In experiments on Fe0.25Co0.25Ni0.25Pt0.25 (alloy, Fm-3m) at ambient pressure, the saturation moment per atom is 1.464 μB (magnetization isotherm at 50 K). We ran WC on CoFeNiPt (Pmmm, #47) (P = 6 GPa) and found that its magnetic moment per atom is 1.4 μ_B/atom.
When Fe$_2$Ni$_4$PdPt (Pmmm, #47) (under biaxial strain of +2% in the (001) plane) is calculated with WC, the magnetic moment per atom is 1.2 μ_B/atom.